At the PBEsol level, rock-salt SnS (Fm-3m) shows an incompressibility of 62 GPa. Measurements on SnS (Pnma) find a bulk modulus of 36.6 GPa (synchrotron powder XRD under pressure). According to PET-MAD-S 1.6 (machine-learned potential), SrZrSb2 (R-3m, No. 166) has an incompressibility of 53 GPa. At the PET-OMAD-S (machine-learned potential) level, In3AlGa2As6 (P31m, No. 157) shows an incompressibility of 59 GPa. At the MACE-MPA-0 (machine-learned potential) level, LaTiPb (P63/mmc) shows an incompressibility of 52 GPa. At the PET-OMat-S (machine-learned potential) level, CSi4 (C2/m, No. 12) shows an incompressibility of 111 GPa. According to SevenNet-l3i5 (machine-learned potential), Rb2Sn2O5 (P4/mmm, No. 123) has an incompressibility of 75 GPa. At the MACE-MPA-0 (machine-learned potential) level, NbAs (I4_1md, No. 109) shows an incompressibility of 177 GPa. As measured, it has a bulk modulus of 179.6 GPa (tetragonal, powder, 300 K, high-pressure XRD). At the r2SCAN level, Ta (Im-3m) shows an incompressibility of 201 GPa. Experiment gives it a bulk modulus of 196 GPa (single crystal, 298 K, ultrasonic pulse superposition).